First-principles data

compound  space group  system  theory  remark  result  experiment
Ta3Mo(112) surface  Immm, No. 71  -  r2SCAN meta-GGA  -  work function 4.8 eV  -
Sr3Pd2Ga9  Immm  -  r2SCAN+rVV10  -  volume 20 Å³/atom  -
Dy2Rh2In(112) surface  Immm, No. 71  -  RPBE  -  adsorption energy of C by RPBE 2.72 eV  -
BaSBr  P2_1/c, No. 14  -  r2SCAN meta-GGA  -  volume 33 Å³/atom  -
Hg8Cd7TcTe8S8  P1, No. 1  -  r2SCAN meta-GGA  -  density 6.48 g/cm³; energy above competing phases 157 meV/atom; cohesive energy 2.19 eV/atom; states at Fermi level 0.00 per eV per atom  -
RbCu2VS4  Ama2, No. 40  -  r2SCAN meta-GGA  -  shear modulus 13 GPa; Young's modulus 33 GPa  -
Ca3CoFe12Ti16O48  P1  -  r2SCAN+U  -  largest atomic moment 3.43 μB; magnetisation 0.63 T; lead of parallel spins over the best other order -3 meV per magnetic atom  -
PrNiIn4  Cmcm, No. 63  -  r2SCAN+rVV10  -  volume 22 Å³/atom  -
LaMg6Zn2  P4/mmm, No. 123  -  r2SCAN meta-GGA  -  formation energy -0.2 eV/atom  -
Sr2Au3Cd5  Ibam  -  r2SCAN meta-GGA  -  density 8.74 g/cm³; energy above competing phases 47 meV/atom; cohesive energy 2.38 eV/atom; states at Fermi level 0.43 per eV per atom  -
Ag2CdGeTe3Se  Cm, No. 8  -  HSE06 hybrid DFT  -  calculated band gap 0.6 eV  -
ordered ZnTe0.5S0.5(010) surface  Pna2_1, No. 33  -  r2SCAN+rVV10  -  surface energy 0.5 J/m2  -
MgGeBr4  P2/m, No. 10  -  r2SCAN+rVV10  -  shear modulus 11 GPa; Young's modulus 28 GPa  -
CaO  -  O monovacancy  the study of a defect in HSE06 (with r2SCAN's lattice and size correction)  -  defect's donor level by HSE06, below the conduction-band bottom 1.41 eV; defect's deepest level by HSE06, from the nearer band edge 2.24 eV  -
HgAs2  P-3m1  -  r2SCAN+D4  -  density 7.09 g/cm³; energy above competing phases 24 meV/atom  -
BaAl2Ge2  Pnma, No. 62  -  r2SCAN meta-GGA  -  density 4.64 g/cm³; energy above competing phases -116 meV/atom; cohesive energy 3.89 eV/atom; states at Fermi level 0.05 per eV per atom  -
Li2MgSnS4  Pmn2_1, No. 31  -  r2SCAN+rVV10  -  shear modulus 17 GPa; Young's modulus 44 GPa  -
Cu16Al15SbSe16S16(201) surface  C2, No. 5  -  r2SCAN meta-GGA  -  surface energy 0.5 J/m2  -
Fe4Ir  I4/m, No. 87  -  r2SCAN meta-GGA  -  density 11.09 g/cm³; energy above competing phases 5 meV/atom; cohesive energy 5.29 eV/atom; states at Fermi level 0.43 per eV per atom  -
CsCl-type IrGa(211) surface  -  -  r2SCAN meta-GGA  -  work function 4.9 eV  -
Y2Cl3  C2/m, No. 12  -  vdW-DF3-opt2  -  calculated band gap 0.6 eV  optical gap = 1.14 eV (at room temperature, from optical reflectance, on a pressed powder)
Y2Ge  P-62m, No. 189  -  DFT (PBEsol)  the magnetic order is undecided  largest atomic moment 0.16 μB; magnetisation 0.00 T; size of the spin polarisation at Fermi level 0.00 %; lead of parallel spins over the best other order -1 meV per magnetic atom  -
AgTa3O8(011) surface  Ibam, No. 72  -  band alignment (HSE06, as a correction to r2SCAN)  about 1.1 eV less on a face of like energy  barrier for holes from GaAs by HSE06 2.85 eV  -
Cu2FeO4  Imma, No. 74  -  r2SCAN+U+rVV10  -  density 5.79 g/cm³; energy above competing phases 110 meV/atom  -